IrCu5 (space group R-3m) was studied in GGA-PBEsol, where its E_form equals 0.4 eV/atom. Within r²SCAN, Cd3SeTe2 (space group P3m1) (P3m1 order with 33% unlike pairs) (remark: doubtful: it includes the strain energy of another functional's geometry) is found to have an E_form of -0.6 eV/atom. Within WC, PtCoSi2 (space group Pmn2_1) is found to have an E_form of -0.6 eV/atom. Ba2LaAg3O7 (space group Pmmm) was studied in BLYP (remark: doubtful: it includes the strain energy of another functional's geometry), where its E_form equals -1.7 eV/atom. Within GGA-PBE, Mn2CoNiSb2 (space group R3m) (remark: doubtful: it includes the strain energy of another functional's geometry) is found to have an E_form of -0.1 eV/atom. Li3AuCr2O6 (space group C2/m) was studied in PBE+U, where its E_form equals -1.9 eV/atom. Within PBE+U, Eu2AuIn3 (space group Cmcm) is found to have an E_form of -0.6 eV/atom. ordered Cd0.4Zn0.6O (space group R3m) was studied in SevenNet-0 (machine-learned potential), where its E_form equals -1.3 eV/atom. NbMoSn2S8 (space group Pmm2) was studied in PBE+D3(BJ), where its E_form equals -0.5 eV/atom. Mg2PbGeO4 (space group Cm) was studied in LDA (remark: doubtful: the cell isn't fully relaxed), where its E_form equals -1.9 eV/atom. Within GGA-PBEsol, ordered Cd0.5Zn0.5Se0.5Te0.5 (space group R3m) is found to have an E_form of -0.4 eV/atom. KRbCd2F6 (space group Fm-3m) was studied in GGA-PBEsol, where its E_form equals -2.4 eV/atom. AsGa2AlN4 (space group P-42m) was studied in LDA (remark: doubtful: it includes the strain energy of another functional's geometry), where its E_form equals -0.5 eV/atom. Experimentally, OsSi (P213) has a formation enthalpy of -65.2 kJ/mol, or -0.338 eV/atom (298 K). OsSi (space group P6_3/mmc) (started as NiAs type) was studied in LDA, where its E_form equals 0.0 eV/atom. Within GGA-PBEsol, CdHgAsBr (space group R3m) is found to have an E_form of -0.2 eV/atom. In experiments on NbC (Fm-3m), the formation enthalpy is -134.9 kJ/mol (298 K). Within GGA-PBE, B1 NbC is found to have an E_form of -0.6 eV/atom. Within PET-MAD-S 1.6+D3(BJ) (machine-learned potential), CdBe3S3Se (space group P3m1) is found to have an E_form of -1.0 eV/atom. Within LDA, NaBi2 (space group Fd-3m) is found to have an E_form of -0.1 eV/atom. Within MACE-MPA-0 (machine-learned potential), Ga2NP (space group P-6m2) (remark: doubtful: it includes the strain energy of another functional's geometry) is found to have an E_form of 0.3 eV/atom. Ta2NbC3 (space group I4/mmm) was studied in r²SCAN (remark: doubtful: it includes the strain energy of another functional's geometry), where its E_form equals -0.7 eV/atom. KLaNb2O6 (space group P4/mmm) was studied in vdW-DF2 (remark: doubtful: it includes the strain energy of another functional's geometry), where its E_form equals -3.1 eV/atom. Within MACE-MPA-0 (machine-learned potential), As2GaN3 (space group P3m1) is found to have an E_form of 0.3 eV/atom. When V3Si (Pm-3n) is measured, the formation enthalpy is -185.6 kJ/mol, or -0.4809 eV/atom (powder, calorimetry). Within SevenNet-l3i5 (machine-learned potential), V3Si (space group Fm-3m) is found to have an E_form of -0.4 eV/atom. Within PBE+U, CsV4O8 (space group Cm) is found to have an E_form of -2.5 eV/atom.